First-principles data

Na2CaH2Cl2 (space group P4/mmm); LDA (remark: without LO-TO splitting); top zone-centre optical mode 1615 1/cm
Ti-W compound TiW (space group No. 11), (001)-plane biaxial strain: +1%; PET-MAD-S 1.6 (machine-learned potential) (remark: without LO-TO splitting); top zone-centre optical mode 253 1/cm
Mn5Ga3 (space group P63/mcm); PET-OMat-S (machine-learned potential) (remark: without LO-TO splitting); top zone-centre optical mode 316 1/cm
In₂NAs (space group No. 31); MACE-MPA-0 (machine-learned potential) (remark: without LO-TO splitting); top zone-centre optical mode 463 1/cm
L12 Pd₃Au, (110)-plane biaxial strain: +2%; PBE (remark: without LO-TO splitting); top zone-centre optical mode 187 1/cm
MgHg₃O₄ (magnesium mercury oxide) (space group No. 156); MACE-MPA-0 (machine-learned potential) (remark: without LO-TO splitting); top zone-centre optical mode 550 1/cm
galena (PbS) (space group No. 225), under +3.6% shear between [001] and [110]; optB86b-vdW (remark: without LO-TO splitting); top zone-centre optical mode 90 1/cm; vs expt.: unstrained PbS (Fm-3m): highest zone-centre phonon 65 cm⁻¹ (at 300 K)
Mg₃ZnO₄ (magnesium zinc oxide) (space group No. 221); r2SCAN (remark: doubtful; without LO-TO splitting); top zone-centre optical mode 541 1/cm
alpha-LiAlO2 (space group R-3m), +1% biaxial strain in the (0001) plane, other dimensions held; PBEsol (remark: without LO-TO splitting); top zone-centre optical mode 701 1/cm
YScAlN3 (space group P3m1); PET-MAD-S 1.6+D3(BJ) (machine-learned potential) (remark: without LO-TO splitting); top zone-centre optical mode 714 1/cm
β-Si₃N₄ (space group No. 176), (0001) biaxial strain, ε∥ = +2.4%, ε⊥ = 0; PBEsol (remark: without LO-TO splitting); top zone-centre optical mode 985 1/cm; vs expt.: unstrained Si3N4 (P63/m): highest zone-centre phonon 1047 cm⁻¹ (Raman)
Au-In compound AuIn (space group No. 123), +2% [001] uniaxial strain; MACE-MPA-0 (machine-learned potential) (remark: without LO-TO splitting); top zone-centre optical mode 82 1/cm